Within PET-MAD-S 1.6 (machine-learned potential), Sc4InN5 (R-3m) (biaxially strained by -3% in the (0001) plane) is found to have a mean atomic volume of 11 Å3/atom.
Within MACE-MPA-0 (machine-learned potential), NbMnP (Pnma) (-1% uniaxial strain along [010]) is found to have a mean atomic volume of 13 Å3/atom.
Within PET-MAD-S 1.6 (machine-learned potential), lithium (Li) (Fm-3m) is found to have a mean atomic volume of 21 Å3/atom. When it is measured, the volume is 21.35 Å³/atom (diffraction).
Within DFT-PBEsol, AlGa3O6 (R3) is found to have a mean atomic volume of 9 Å3/atom.
Within DFT-r2SCAN, TiCoNi2Al2 (Amm2) is found to have a mean atomic volume of 12 Å3/atom.
SnHf2N4 (Imma) was studied in DFT-PBE, where its mean atomic volume equals 14 Å3/atom.
kesterite CZTS was studied in DFT-PBEsol, where its mean atomic volume equals 19 Å3/atom. In experiments on it, the volume is 20.02 Å³/atom (293 K, diffraction).
Hf2Zr3Ti3Si8 (Pmm2) (at 9 GPa) was studied in PET-MAD-S 1.6 (machine-learned potential) (remark: doubtful: it relaxed to a cell whose proportions differ from the given one's by over 8%), where its mean atomic volume equals 16 Å3/atom.